Computed values

PBE+U run on strontium chromium aluminum oxide Sr2CrAlO5 (Ima2, orthorhombic) finished: lattice parameter along the a axis = 14.79 Å, b-axis length = 5.824 Å, c = 5.582 Å
DFT-r2SCAN run on TiSiO4 (P2), -1.5% biaxial strain in the (001) plane, other dimensions held (remark: doubtful) finished: hole eff. mass (directional harmonic avg.) = 2.385 m_e
DFT-PBE run on Hg-Zn-Pb compound HgZn2Pb (F-43m, cubic) finished: N(E) within ~0.2 eV of E_F = 0.467 states/eV per atom, average Fermi velocity = 10.52 10⁵ m/s
DFT-r2SCAN run on CuGaCl4 (P2/m) (remark: doubtful: it includes the strain energy of another functional's geometry) finished: formation enthalpy = -1.00 eV per atom
r2SCAN+D3(BJ) run on MgIn3 (Pm-3m), on the lattice of NaIn3 (remark: doubtful) finished: average Fermi velocity = 13.54 10⁵ m/s
DFT-PBEsol run on B1 AlN, (111)-plane biaxial strain: -1% finished: volume = 8.1 Å³ per atom; vs measured: unstrained AlN (P63mc): volume = 10.43 Å³/atom (diffraction)
DFT-PBEsol run on Fe-Al compound FeAl2 (I4/mmm, tetragonal), keeping the RuAl2 lattice (remark: doubtful) finished: N(E) within ~0.2 eV of E_F = 0.236 states/eV per atom
LAK run on Ag-Cu-Sn compound Ag5CuSn2 (Pmm2, orthorhombic) finished: N(E) within ~0.2 eV of E_F = 0.260 states/eV per atom
DFT-r2SCAN run on PbSiGe2 (P3m1, trigonal), (0001)-plane biaxial strain: +0.8% finished: N(E) within ~0.4 eV of E_F = 0.138 states/eV per atom
DFT-PBEsol run on scandium gallium aluminum oxide Sc2GaAlO6 (Cm, monoclinic), -1% [100] uniaxial strain finished: volume = 10.5 Å³ per atom
DFT-PBE run on Ti4NbN5 (C2/m), -2% uniaxial strain along [100] finished: lattice parameter along the a axis = 9.862 Å, b-axis length = 3.048 Å, c = 7.431 Å, ρ = 6.031 g/cc, average nearest-neighbor distance ⟨d_NN⟩ = 2.108 Å, shortest bond length from Nb to its first coordination sphere = 2.177 Å
PET-OMAD-S (machine-learned potential) run on niobium germanide NbGe2 (I4/mmm, tetragonal), optimized from the MoSi2 prototype finished: lowest zone-center optical phonon frequency (negative if imaginary) = 160.0 cm⁻¹
PET-OMAD-S (machine-learned potential) run on Ti3Nb2N5 (R-3m), +1.6% biaxial strain in the (10-10) plane finished: volume = 10.0 Å³ per atom
DFT-PBEsol run on Al3As2Sb (P3m1) (remark: without LO-TO splitting) finished: highest phonon wavenumber at q = 0 (without LO–TO splitting) = 368 cm⁻¹
PBE+D3 run on Au6CSi2 (P-62m, hexagonal), pressure: 12 GPa finished: N(E) within ~0.2 eV of E_F = 0.402 states/eV per atom
DFT-PBEsol run on gallium indium oxide GaIn3O6 (Pm, monoclinic), +2% [100] uniaxial strain finished: lattice parameter along the a axis = 6.031 Å, b-axis length = 3.367 Å, c = 6.498 Å, ρ = 6.752 g/cc, average nearest-neighbor distance ⟨d_NN⟩ = 2.036 Å, shortest bond length from O to its first coordination sphere = 1.867 Å